compound & symmetry & system & theory & remark & result & lab value \\
\hline
GeO2 & C2/m & - & hybrid DFT (HSE06) & - & atomic volume 10 Å3/atom & GeO2 (P42/mnm): volume 9.26 Å³/atom (diffraction) \\
NbCr2C2 & R-3m & -0.75% uniaxial strain along [1-100] & DFT (r2SCAN) & - & minimum optical phonon frequency ω$_{min}$ at the Γ point (imaginary modes negative) 133.5 1/cm & - \\
AuInSe2 & R3m & on the lattice of TlInSe2 & LAK & - & average DOS within approximately ±0.2 eV of the Fermi level 0.324 states/eV per atom; Fermi velocity averaged over the Fermi surface 4.299 10⁵ m/s & - \\
CrB-type yttrium monosilicide & Cmcm, No. 63 & (100) in-plane biaxial strain of -1.5% & DFT (PBEsol) & - & theoretical band gap 0.0 eV & unstrained YSi (Cmcm): band gap 0 eV (metallic, no gap) \\
AgCuSb & F$\bar{4}$3m, No. 216 & - & PET-OMat-S (machine-learned potential) & - & bulk elastic modulus 72 GPa & - \\
Mg$_{2}$Pb$_{2}$SnS$_{5}$ & R3m, No. 160 & under uniaxial strain of +2.4% in the [0001] direction, other dimensions fixed & hybrid DFT (HSE06) & - & theoretical E$_{g}$ (direct) 1.383 eV; strain energy per atom 4.425 meV atom⁻¹; tension-positive uniaxial stress 2.600 GPa & - \\
SrIn$_{5}$ & F$\bar{4}$3m, No. 216 & - & PET-OMAD-S (machine-learned potential) & - & polycrystalline longitudinal elastic wave velocity v$_{l}$ 2.761 km s⁻¹; polycrystalline shear wave velocity 1.151 km s⁻¹; Debye temperature from elastic constants 128.4 K & - \\
lithium thiophosphate & I$\bar{4}$2m, No. 121 & - & GW (G₀W₀@PBEsol) & - & theoretical band gap 4.7 eV & - \\
CaZnC$_{2}$N$_{4}$ & R$\bar{3}$m, No. 166 & 2/2 superlattice & PET-OMat-S (machine-learned potential) & - & ΔH$_{f}$ -0.5 eV/atom & - \\
Al3BP3As & Pmm2 & - & r2SCAN+D3(BJ)-ATM & without LO-TO splitting & maximum zone-center phonon frequency (no LO-TO splitting) 642 1/cm & - \\
Cd$_{3}$Zn$_{2}$S$_{4}$Te & R3m, No. 160 & - & DFT (PBEsol) & - & Hill shear modulus 20.73 GPa; Young's modulus (Voigt–Reuss–Hill average) 55.83 GPa; elastic stiffness coefficient c$_{11}$ 93.06 GPa; elastic stiffness coefficient c$_{12}$ 44.96 GPa; elastic stiffness coefficient c$_{13}$ 41.16 GPa & - \\
BSi$_{2}$As & I$\bar{4}$2d, No. 122 & under 4.5 GPa & DFT-LDA & - & theoretical band gap 0.0 eV & - \\
ScKTe$_{2}$ & P$\bar{3}$m1, No. 164 & - & DFT (PBEsol) & - & bulk elastic modulus 33 GPa & - \\
AlB3N4 & P-4m2 & at 3 GPa & DFT (PBEsol) & - & atomic volume 7 Å3/atom & - \\
SrPb2F6 & Immm & - & DFT (r2SCAN) & without LO-TO splitting & maximum zone-center phonon frequency (no LO-TO splitting) 324 1/cm & - \\
NaAu$_{2}$PSe$_{4}$ & I222, No. 23 & under 1.5 GPa & DFT (PBEsol) & - & theoretical E$_{g}$ (direct) 0.303 eV & - \\
Co5Ir & C2/m & - & DFT (r2SCAN) & doubtful & minimum optical phonon frequency ω$_{min}$ at the Γ point (imaginary modes negative) 106.8 1/cm & - \\
MoPtS3Te & P3m1 & - & DFT-LDA & doubtful: it includes the strain energy of another functional's geometry & ΔH$_{f}$ -0.5 eV/atom & - \\
Ta$_{2}$Ru$_{2}$PtCo$_{3}$ & C2/m, No. 12 & - & DFT (PBEsol) & - & resistivity ρ at 300 K 20 micro-ohm cm & - \\
wurtzite indium phosphide & P6$_{3}$mc, No. 186 & -0.8% [11$\bar{2}$0] uniaxial strain & MACE-MPA-0 (machine-learned potential) & - & minimum optical phonon frequency ω$_{min}$ at the Γ point (imaginary modes negative) 59.11 1/cm & - \\
Na3BiS4 & I-42m & - & r2SCAN+SOC & - & ΔH$_{f}$ -0.7 eV/atom & - \\
CrIr2 & C2/m & - & DFT (PBEsol) & - & polycrystalline longitudinal elastic wave velocity v$_{l}$ 5.719 km s⁻¹; polycrystalline shear wave velocity 3.301 km s⁻¹; Debye temperature from elastic constants 461.5 K & - \\
LuCuGa & P6$_{3}$/mmc, No. 194 & - & DFT (PBEsol) & - & mean ρ$_{0}$ × λ over crystal directions 10.46 10⁻¹⁶ Ω m²; ρ$_{0λ}$ within the basal plane 14.86 10⁻¹⁶ Ω m²; product of resistivity and electron mean free path along the c direction 6.574 10⁻¹⁶ Ω m²; Voigt-Reuss-Hill Poisson ratio ν$_{VRH}$ 0.244; polycrystalline longitudinal elastic wave velocity v$_{l}$ 4.253 km s⁻¹; polycrystalline shear wave velocity 2.476 km s⁻¹ & - \\
AcGaF6 & R-3m & - & DFT (r2SCAN) & - & CBM effective mass 0.48 mₑ & - \\